crystal	space group	case	theory	remark	result	expt.
Zn2Ni2SbAs	P4mm, No. 99	As-site Ga, on 1 of 4 sublattice sites	r²SCAN	-	electronic density of states near the Fermi level (within about 0.4 eV) 0.345 states/eV per atom	-
BaSrTi2Te6	P-6m2	-	GGA-PBE	-	electronic density of states near the Fermi level (within about 0.4 eV) 0.504 states/eV per atom	-
VZr3C4	Pm-3m, No. 221	vanadium-site Ta, on 1 of 4 sublattice sites	r²SCAN	-	electronic density of states near the Fermi level (within about 0.4 eV) 0.328 states/eV per atom	-
GaAgO2	P3m1, No. 156	neutral Ga antisite on the Ag site, 36-atom host supercell	LDA	-	electronic density of states near the Fermi level (within about 0.4 eV) 0.077 states/eV per atom	-
Au	Fm-3m	-	AM05	-	electronic density of states near the Fermi level (within about 0.4 eV) 0.323 states/eV per atom	-
Ni5Ti	F-43m, No. 216	neutral Ni antisite on the Ti site, 24-atom host supercell	WC	-	electronic density of states near the Fermi level (within about 0.4 eV) 1.275 states/eV per atom	-
Si3C	P-4m2, No. 115	neutral C antisite on the Si site (next to 2 C), 32-atom simulation cell, +1.2% equibiaxial strain parallel to (001)	GFN1-xTB (tight binding)	-	electronic density of states near the Fermi level (within about 0.4 eV) 0.199 states/eV per atom	-
A15 AlV3	-	Al-site Ga, 25% Ga doping	GGA-PBEsol	doubtful	electronic density of states near the Fermi level (within about 0.4 eV) 1.475 states/eV per atom; DOS spin polarization near EF -3.14 %; total spin magnetic moment of the cell 1.889 μ_B	-
Cr2Mo2CN3	P3m1, No. 156	Mo-site W (next to 3 C and 3 N), 25% W doping	LDA	-	electronic density of states near the Fermi level (within about 0.4 eV) 0.508 states/eV per atom	-
rock-salt TaC	-	neutral H interstitial, 32-atom host supercell	GGA-PBEsol	-	electronic density of states near the Fermi level (within about 0.4 eV) 0.285 states/eV per atom	-
pyrite-type RhTe2	-	neutral Te monovacancy, 24-atom host supercell	r²SCAN	-	electronic density of states near the Fermi level (within about 0.4 eV) 0.586 states/eV per atom	-
Se	Pm-3m, No. 221	-	SCAN	-	electronic density of states near the Fermi level (within about 0.4 eV) 0.494 states/eV per atom	-
auricupride (AuCu3)	-	neutral Au monovacancy, 32-atom host supercell	GGA-PBE	-	electronic density of states near the Fermi level (within about 0.4 eV) 0.313 states/eV per atom	-
η2-CuAl	-	neutral Al monovacancy (next to 6 Al and 6 Cu), 30-atom host supercell	r2SCAN+D4	-	electronic density of states near the Fermi level (within about 0.4 eV) 0.224 states/eV per atom	-
MoTi3Hf2N6	Cm, No. 8	-	r²SCAN	-	electronic density of states near the Fermi level (within about 0.4 eV) 0.394 states/eV per atom	-
BiLa2	I4/mmm, No. 139	La-site Hf (5-fold site), on 1 of 20 sublattice sites	RPBE	-	electronic density of states near the Fermi level (within about 0.4 eV) 1.163 states/eV per atom	-
WGe2	I4/mmm	Ta substituting for W, 11.1% Ta	MS2	-	electronic density of states near the Fermi level (within about 0.4 eV) 0.299 states/eV per atom	-
NiCoSi4	P4/mmm, No. 123	neutral Si monovacancy, 24-atom host supercell	GGA-PBE	-	electronic density of states near the Fermi level (within about 0.4 eV) 0.311 states/eV per atom	-
CrSnO4	Cmmm, No. 65	-	LDA	-	electronic density of states near the Fermi level (within about 0.4 eV) 0.313 states/eV per atom; DOS spin polarization near EF 99.93 %; maximum site-projected spin moment 1.984 μ_B	-
Ga3Pt2	P-3m1, No. 164	Ga-site Cd (6-fold site), 5.56% Cd doping	GGA-PBEsol	-	electronic density of states near the Fermi level (within about 0.4 eV) 0.243 states/eV per atom	-
CdCoSb2S2	Pm, No. 6	-	rSCAN	-	electronic density of states near the Fermi level (within about 0.4 eV) 0.248 states/eV per atom	-
MoNb3Ta2	P-3m1, No. 164	-	GGA-PBEsol	-	electronic density of states near the Fermi level (within about 0.4 eV) 1.073 states/eV per atom; energy relative to the composition-weighted average of TaNb and NbMo in their Pm-3m forms 5.667 meV atom⁻¹	-
FeNi3	Cmmm, No. 65	-	LDA	-	electronic density of states near the Fermi level (within about 0.4 eV) 1.183 states/eV per atom; DOS spin polarization near EF -49.79 %; maximum site-projected spin moment 2.520 μ_B	FeNi3 (Pm-3m): ordered moment 2.75 μB (for Fe, neutron diffraction)
Nb2SC MAX phase	P63/mmc, No. 194	neutral C self-interstitial, 32-atom host supercell	GGA-PBEsol	-	electronic density of states near the Fermi level (within about 0.4 eV) 0.405 states/eV per atom	-